scheelite-type KTcO4 (space group I41/a)
functional: r2SCAN meta-GGA
average volume per atom: 16.8 Å^3/atom
experiment: volume = 16.99 Å³/atom (diffraction)